Computed values

Compound; Symmetry; System; Theory; Remark; Result; experiment
RbTl3I4; Cmmm; -; SevenNet-0 (machine-learned potential); without LO-TO splitting; highest zone-center phonon 70 cm-1; -
Ta4ZrFe5; P4/mmm; at 6 GPa; r²SCAN; -; volume 14.3 Å³/atom; -
Mn3WO6; R-3; -0.5% uniaxial strain along [11-20]; rSCAN; not the ground state; largest spin moment on one atom 4.482 μB; unstrained Mn3WO6 (Ni3TeO6-type, R3): ordered moment 4.2 μB (for Mn, 5 K, neutron powder diffraction)
Ag2CoGeSe4; Pmn21; spins up-down-up-down; LDA; doubtful: this method may have relaxed the cell to another structure than the given one; magnetic moment 0.00 μB/atom; -
La6LuGaO; F-43m; -; rMS-RPBEl; -; volume 30.4 Å³/atom; -
AuIn2AsS2; I-4m2; -; mBEEF; -; volume 25.6 Å³/atom; -
ε-Ti2N; P42/mnm; -4.5% uniaxial strain along [001]; WC; -; theoretical band gap 0.00 eV; -
ordered Sn0.125Ge0.8125Si0.0625; P3m1; +1.8% shear strain between [0001] and [11-20]; PBEsol; -; "energy relative to the unstrained cell 0.870 meV/atom; shear stress 0.644 GPa"; -
Mo2W2S7Te; P3m1; -; GFN1-xTB (tight binding); doubtful: it relaxed to a cell whose proportions differ from the given one's by over 8%; electron effective mass 0.99 m_e; -
TaMnCoAl; F-43m; +2.4% biaxial strain in the (110) plane, other dimensions held; HSE06; -; theoretical band gap 1.30 eV; -
Ca4Cu2S5O; C2/m; -; r²SCAN; -; density of states within about 0.4 eV of the Fermi level 0.089 states/eV per atom; -
Pb4Sn3Se2Te5; R3m; -2.25% biaxial strain in the (0001) plane, other dimensions held; r²SCAN; -; "mean distance to the nearest neighbour 3.103 Å; shortest distance from Sn to its first shell of neighbours 2.984 Å; longest distance from Sn to its first shell of neighbours 3.154 Å"; -
Cr4AgZnO8; F-43m; -; PBEsol; doubtful: two programs disagree under PBEsol; largest spin moment on one atom 2.376 μB; -
CaMnF6; R-3; -; revPBE0; doubtful: it relaxed to a cell whose proportions differ from the given one's by over 8%; magnetic moment 0.38 μB/atom; -
Pb2Sn2SeS3; Cmmm; -; PBEsol; -; lowest optical phonon at the zone centre (negative if imaginary) -94.02 cm⁻¹; -
AuPd2InSn4; P-3m1; -; r²SCAN; -; theoretical band gap 0.00 eV; -